Calculated properties

Q: What does DFT (PBEsol) give for HgZnSeS (space group Cc) (+2.4% uniaxial strain along [010], other dimensions held) (remark: without LO-TO splitting)?
A: The highest optical phonon frequency at Γ is 294 1/cm.

Task: estimate the rVV10 result for POFCl2 (space group P2_1/c) (remark: without LO-TO splitting).
Answer: highest optical phonon frequency at Γ 1253 1/cm

Task: estimate the DFT (r2SCAN) result for MnV3P2 (space group I4mm) (remark: without LO-TO splitting).
Answer: highest optical phonon frequency at Γ 423 1/cm

Q: What does DFT (r2SCAN) give for ZnHg3S2Te2 (space group Pmm2) (remark: without LO-TO splitting)?
A: The highest optical phonon frequency at Γ is 252 1/cm.

Task: estimate the PET-OMAD-S (machine-learned potential) result for ZrCs2Cl6 (space group P-3m1) (ε_[1-100] = +0.5%, uniaxial) (remark: without LO-TO splitting).
Answer: highest optical phonon frequency at Γ 313 1/cm

Task: estimate the DFT (r2SCAN) result for Au3Rb2CsSb2 (space group R-3m) (in the unit cell of CsRb2Au3As2) (remark: without LO-TO splitting).
Answer: highest optical phonon frequency at Γ 201 1/cm

Task: estimate the DFT (r2SCAN) result for BiAu2LiCl6 (space group R-3) (remark: without LO-TO splitting).
Answer: highest optical phonon frequency at Γ 254 1/cm

Task: estimate the DFT (PBEsol) result for K2FrI2Br (space group Cm) (in the unit cell of FrRb2I2Br) (remark: without LO-TO splitting).
Answer: highest optical phonon frequency at Γ 119 1/cm

Q: What does r2SCAN+D3(BJ) give for I8BrCl3 (space group P1) (-0.75% isotropic strain within the (100) plane) (remark: without LO-TO splitting)?
A: The highest optical phonon frequency at Γ is 313 1/cm.

Task: estimate the PET-OMat-S (machine-learned potential) result for ZrAuIn2 (space group P4/mmm) (remark: without LO-TO splitting).
Answer: highest optical phonon frequency at Γ 190 1/cm

Task: estimate the SevenNet-l3i5 (machine-learned potential) result for LiNaRb2Se2 (space group P-4m2) (remark: without LO-TO splitting).
Answer: highest optical phonon frequency at Γ 253 1/cm

Q: What does DFT (r2SCAN) give for SiGe (space group Cm) (at 3 GPa) (remark: without LO-TO splitting)?
A: The highest optical phonon frequency at Γ is 502 1/cm.
As measured, Si0.5Ge0.5 (diamond-type random alloy, Fd-3m) has a highest zone-centre phonon of 490 cm⁻¹ (film, 300 K, Raman scattering).

Q: What does DFT (PBEsol) give for Zn3Pt2Sr (space group P6/mmm) ([11-20]–[1-100] shear strain: +1.12%) (remark: without LO-TO splitting)?
A: The highest optical phonon frequency at Γ is 226 1/cm.

Q: What does PET-MAD-S 1.6 (machine-learned potential) give for Hg5SSe4 (space group I-4m2) (remark: without LO-TO splitting)?
A: The highest optical phonon frequency at Γ is 217 1/cm.

Task: estimate the DFT (r2SCAN) result for CuRh2Ir2 (space group Cm) (at 20 GPa) (remark: without LO-TO splitting).
Answer: highest optical phonon frequency at Γ 258 1/cm

Q: What does DFT (PBEsol) give for ZnCdMgTe3 (space group P6_3mc) (remark: without LO-TO splitting)?
A: The highest optical phonon frequency at Γ is 279 1/cm.

Q: What does DFT (r2SCAN) give for Sn5Ge2Si3 (space group Imm2) (remark: without LO-TO splitting)?
A: The highest optical phonon frequency at Γ is 399 1/cm.

Q: What does DFT (r2SCAN) give for NiAuAl2 (space group R3m) (remark: without LO-TO splitting)?
A: The highest optical phonon frequency at Γ is 361 1/cm.

Q: What does DFT (PBEsol) give for Ga2AsSb (space group Cm) (-1.5% uniaxial strain along [100]) (remark: without LO-TO splitting)?
A: The highest optical phonon frequency at Γ is 259 1/cm.

Task: estimate the SevenNet-0 (machine-learned potential) result for Pb5Se4Te (space group C2/m) (remark: without LO-TO splitting).
Answer: highest optical phonon frequency at Γ 124 1/cm

Q: What does rVV10 give for Mo2NbSe2Te4 (space group P3m1) (-4.5% isotropic strain within the (0001) plane) (remark: without LO-TO splitting)?
A: The highest optical phonon frequency at Γ is 299 1/cm.

Task: estimate the DFT (r2SCAN) result for InScN2 (space group P3m1) (at 4 GPa) (remark: without LO-TO splitting).
Answer: highest optical phonon frequency at Γ 584 1/cm

Task: estimate the rVV10 result for MoSTe (space group Cm) (remark: without LO-TO splitting).
Answer: highest optical phonon frequency at Γ 385 1/cm

Q: What does DFT (r2SCAN) give for SnSi3 (space group P-3m1) (at 4.5 GPa) (remark: without LO-TO splitting)?
A: The highest optical phonon frequency at Γ is 502 1/cm.